DFT results

Within r²SCAN, CaLaCrTiO6 [#7] is found to have an atomic volume of 11.5 Å^3/atom.
In experiments on SiO2 (P3221), the optical gap is 9.65 eV (low-loss EELS onset). SiO2 [#12] was studied in r²SCAN, where its calculated energy band gap equals 6.32 eV.
Bi2Sn2S5 [#164] was studied in HSE, where its calculated energy band gap equals 0.73 eV.
CaSbO2I [#11] was studied in HSE, where its calculated energy band gap equals 3.53 eV.
TiFe5 [#164] was studied in r²SCAN, where its ΔEf equals -0.08 eV/atom.
BaSrAl4O8 [Imm2] was studied in r²SCAN, where its K0 equals 91 GPa.
Within r²SCAN, AlGeTe [#166] is found to have a magnetization M of 0.00 Bohr magnetons per atom.
Within r²SCAN, MnRh4Sn6 [#121] (remark: the magnetic order is undecided) is found to have a magnetization M of 0.00 Bohr magnetons per atom.